DFT results

r2SCAN meta-GGA predicts that ordered In0.25Al0.75N (space group P3m1) (+2% axial strain in the [0001] direction) has a volume of 11.8 Å³/atom.
r2SCAN meta-GGA predicts that HfZn3 (space group I4/mmm) has a volume of 15.7 Å³/atom.
r2SCAN+rVV10 gives LiLuNiSn (space group F-43m) a formation energy of -0.62 eV/atom.
GGA-PBEsol predicts that TiTaMoRu3 (space group P3m1) has a resistivity times mean free path, ρλ (along c) of 8.622 10⁻¹⁶ Ω m².
Experiment gives unstrained Au (Fm-3m) a volume of 16.96 Å³/atom (diffraction). MACE-MPA-0 (machine-learned potential) gives Au (+1% axial strain in the [110] direction) a volume of 18.1 Å³/atom.
GGA-PBEsol gives Y3InSc4Te4 (space group I4mm) a density of states within about 0.4 eV of the Fermi level of 0.899 states/eV per atom and a highest zone-centre vibration of the computed cell of 268.2 cm⁻¹.
r2SCAN meta-GGA gives ordered Sn0.875Ge0.125 (space group Cm) (under 4 GPa) a theoretical band gap of 0.00 eV.
GGA-PBEsol predicts that TaMo3 (space group Immm) has a volume of 15.8 Å³/atom.
PET-OMAD-S (machine-learned potential) predicts that BaSb2O6 (space group P4/mmm) (under biaxial strain of +2% in the (001) plane) has a lowest optical phonon at the zone centre (negative if imaginary) of 73.12 cm⁻¹.
GGA-PBEsol gives Cu7Te (space group Fm-3m) a formation energy of 0.16 eV/atom.
r2SCAN+D3(BJ) gives La4Pt4I3Br (space group Cm) (remark: doubtful) an electron effective mass of 1.68 m_e.
evGW0@r2SCAN predicts that In2C3N6 (space group C2/m) (at the lattice parameters of Y2C3N6) has a theoretical band gap of 1.64 eV.
PET-OMAD-S (machine-learned potential) gives RbTaSI2Cl2 (space group C2) a bulk modulus of 8 GPa.
rVV10 gives PdS2Cl6 (space group P-1) (at 3 GPa) a lowest optical phonon at the zone centre (negative if imaginary) of 65.16 cm⁻¹.
HSE06 hybrid DFT gives Sc2Zn2Sn (space group Cmmm) an elastic Debye temperature of 342.7 K.
vdW-DF3-opt1 gives TaNbTiN3 (space group Amm2) (remark: doubtful: it includes the strain energy of another functional's geometry) a formation energy of -1.51 eV/atom.
MACE-MPA-0 (machine-learned potential) gives ordered HfAs0.5P0.5 (space group R3m) a formation energy of -1.15 eV/atom.
DFT-LDA predicts that PtIrAl2 (space group I-4m2) (remark: doubtful: it includes the strain energy of another functional's geometry) has a formation energy of -0.76 eV/atom.
r2SCAN+rVV10 predicts that InGaScP3 (space group P63mc) has an electron effective mass of 0.54 m_e.
As measured, V3Au (Pm-3n) has a = 4.88 Å (A15). r2SCAN meta-GGA predicts that A15 V3Au (space group Pm-3n) has a lattice constant a of 4.840 Å, a density of 10.25 g/cm³, a mean distance to the nearest neighbour of 2.491 Å, a shortest distance from V to its first shell of neighbours of 2.420 Å and a longest distance from V to its first shell of neighbours of 2.964 Å.
r2SCAN meta-GGA predicts that Hf2ZrCN2 (space group Fmmm) has a volume of 12.1 Å³/atom.
GGA-PBEsol predicts that Zn6Se2Te3S (space group P1) has a longitudinal speed of sound in a polycrystal of 4.147 km/s, a transverse speed of sound in a polycrystal of 2.218 km/s and an elastic Debye temperature of 254.2 K.
GGA-PBEsol gives Pb2H2O2ClBr (space group P3m1) an elastic Debye temperature of 177.2 K.
optB88-vdW predicts that ScTaP2 (space group R-3m) (remark: without LO-TO splitting) has a highest zone-center phonon of 371 cm-1.
GGA-PBEsol predicts that SrCo2Sn2 (space group I4/mmm) has a volume of 20.4 Å³/atom.
PET-OMat-S (machine-learned potential) gives Ag2ZnSiS4 (space group Pmn21) (remark: without LO-TO splitting) a highest zone-center phonon of 505 cm-1.
AM05 gives SrAuZn2Sn (space group I4mm) a volume of 22.2 Å³/atom.
Experiment gives unstrained Ca3SnO (Pm-3m) a volume of 22.59 Å³/atom (diffraction). r2SCAN meta-GGA predicts that antiperovskite Ca3SnO (space group Pm-3m) (+2.25% biaxial strain in the (110) plane) has a volume of 23.2 Å³/atom.
PET-OMat-S (machine-learned potential) predicts that Ta4Pt (space group R-3m) has a bulk modulus of 210 GPa.
r2SCAN meta-GGA gives MgZn2SeTe2 (space group Imm2) (at the lattice parameters of CdZn2SeTe2) a theoretical band gap of 2.05 eV.
GGA-PBEsol predicts that W5Nb3 (space group Pm) has a density of states within about 0.2 eV of the Fermi level of 0.765 states/eV per atom, a shear modulus (Hill average) of 76.87 GPa, a Young's modulus (Hill average) of 209.9 GPa, a Poisson's ratio (Hill average) of 0.365, a longitudinal speed of sound in a polycrystal of 4.916 km/s and a transverse speed of sound in a polycrystal of 2.266 km/s.
HSE06 hybrid DFT gives Zr3Ir2AgAl3 (space group P-62m) (remark: doubtful: it includes the strain energy of another functional's geometry) a formation energy of -0.81 eV/atom.